tetragonal LiInTe2 (lithium indium telluride) in I-42d, temperature: 300 by HSE06+D3 → lattice thermal conductivity along c at 300 K by the Boltzmann equation in HSE06 4.50 W/(m K)
rhombohedral Sb8S3 in R-3m by r2SCAN+D4 → volume 28.1 Å³ per atom
LaMoO4 in C2/c by HSE → formation energy -2.71 eV per atom
orthorhombic PtSiSb in Pbca by Boltzmann equation in r2SCAN → share of the lattice thermal conductivity that is tunnelling between modes at 300 K by the Boltzmann equation in r2SCAN 0.60 %, ratio of the best direction's lattice thermal conductivity to the worst's at 300 K by the Boltzmann equation in r2SCAN 1.73, lattice thermal conductivity in its worst direction at 300 K by the Boltzmann equation in r2SCAN 11.51 W/(m K), mean width of the phonons, as a share of their frequency, in r2SCAN at 300 K 0.5 %, mean lattice thermal conductivity at 300 K by the Boltzmann equation in r2SCAN 15.43 W/(m K)
monoclinic MnWO4 (manganese(II) tungstate) in P2/c by r2SCAN+rVV10 (remark: without scattering by spins) → lattice thermal conductivity along a at 300 K by the Boltzmann equation in r2SCAN 6.04 W/(m K), lattice thermal conductivity along b at 300 K by the Boltzmann equation in r2SCAN 4.40 W/(m K), lattice thermal conductivity along c at 300 K by the Boltzmann equation in r2SCAN 9.08 W/(m K), mean lattice thermal conductivity with one isotope of each element at 300 K by the Boltzmann equation in r2SCAN 6.53 W/(m K), lattice thermal conductivity in its best direction at 300 K by the Boltzmann equation in r2SCAN 9.13 W/(m K)
tetragonal NbW4Si10 in I4/mmm by r²SCAN → density 9.01 g/cm³, energy above competing phases 20 meV/atom, cohesive energy 6.00 eV/atom, states at Fermi level 0.15 per eV per atom
tetragonal Y4In2O in I4/mmm, (001) surface by r²SCAN → ionization potential 3.25 eV
monoclinic Si2TeSe2 in Cc, temperature: 600, bands: hse06, doping: 19 by Boltzmann transport with scattering in proportion to the density of states (r2SCAN's bands fitted to HSE06's, with spin-orbit coupling) → Seebeck coefficient with 10¹⁹ electrons per cm³ at 600 K, with scattering in proportion to the density of states -456 μV/K, Seebeck coefficient with 10¹⁹ holes per cm³ at 600 K, with scattering in proportion to the density of states 366 μV/K
rhombohedral Y5BiP4 in R-3m by r2SCAN+rVV10 → density 5.34 g/cm³, energy above competing phases 19 meV/atom, cohesive energy 5.57 eV/atom, states at Fermi level 0.17 per eV per atom
hexagonal Y2Pd7Al12 in P-6 by a calculation of the electrons' pair interaction (RPA screening on LDA's bands, with Morel-Anderson retardation) → Coulomb repulsion μ* for phonons of 25 meV 0.07
tetragonal Cu2InAlS4 in I-4 by r²SCAN → shear modulus 32 GPa, Young's modulus 84 GPa
monoclinic PbSiTe2 in Pm, (010) surface by r2SCAN+rVV10 → surface energy 0.32 J/m²
In3GaO6 in R3, temperature: 900, bands: hse06, carriers: electrons, doping: 19 by strained cells' stresses (r2SCAN) → longitudinal modulus, as AMSET was given it 285 GPa
hexagonal CrRu3 in P63/mmc by GGA-PBEsol → bulk modulus 327 GPa
triclinic Pd13Se2 in P-1 by r²SCAN → shear modulus 25 GPa, Young's modulus 70 GPa
trigonal Sc2HfN3 in P-3m1 by GGA-PBEsol → phonon-limited resistivity at 300 K along the best direction, with spin-orbit coupling 11.47 μΩ cm, ratio of the highest to the lowest resistivity by direction, with spin-orbit coupling 1.36, phonon-limited resistivity at 77 K by Ziman's formula, with spin-orbit coupling 0.71 μΩ cm, rise of the phonon-limited resistivity with temperature at 300 K, with spin-orbit coupling 0.496 % per K, Drude lifetime of the electrons at 300 K, with spin-orbit coupling 13.4 fs, plasma energy in PBEsol, with spin-orbit coupling 5.40 eV
cubic Mg4Ta6O19 in I23 by r2SCAN+rVV10 → formation energy -2.97 eV per atom
β-NaFeO2-type lithium gallium sulfide by r2SCAN, from the elastic constants → longitudinal sound speed of a polycrystal 5.23 km/s, shear sound speed of a polycrystal 2.88 km/s, Debye temperature from the elastic constants 351 K
orthorhombic tin monoselenide in Pnma by rev-vdW-DF2 → density 6.02 g/cm³, energy above competing phases -93 meV/atom [experimental value: density 6.13 g/cm³]
Mn6CoOs in Cmmm, (310) surface by r²SCAN → work function 4.00 eV
Sc2RuIr in Fm-3m by r²SCAN → resistivity at 300 K 3.5 μΩ cm
orthorhombic Zr3CdO in Cmcm by r²SCAN → formation energy -1.22 eV per atom
hexagonal Cu2HfGa in P63/mmc by r²SCAN → net magnetic moment 0.00 μB per atom
rhombohedral CdSn2As2 in R-3m by r2SCAN+rVV10 → width of the hyperbolic range of photon energy 0.00 eV, chroma C* 3, lightness L* 85, redness a* -3, yellowness b* 0.0, least plasma energy over polarisations 4.13 eV
tetragonal MgHgZn2Te4 in I-42m by r2SCAN+rVV10 → bulk modulus 46 GPa
V2O5 in Pnma by HSE → computed band gap 3.56 eV [experimental value: V2O5 (orthorhombic Pmmn): optical gap 2.11 eV (powder, 300 K, UV-vis diffuse reflectance)]
MgSiO3 in Pbcn by r²SCAN → density 3.10 g/cm³, energy above competing phases 6 meV/atom, cohesive energy 6.04 eV/atom [experimental value: density 3.1 g/cm³ (protoenstatite, theoretical density)]
orthorhombic Ti2Sn3O10 in Cmmm by r²SCAN → electronic permittivity by r2SCAN 4.98
CaHgIn2 in I4/mmm by r²SCAN → formation energy -0.41 eV per atom
monoclinic Rb2InGe4As7 in Cm by r2SCAN+rVV10 → bulk modulus 23 GPa
orthorhombic dicalcium silicide in Pnma by r2SCAN+rVV10 → shear modulus 25 GPa, Young's modulus 61 GPa
tetragonal Hf4AlP in I422, (101) surface by r²SCAN → surface energy 2.17 J/m²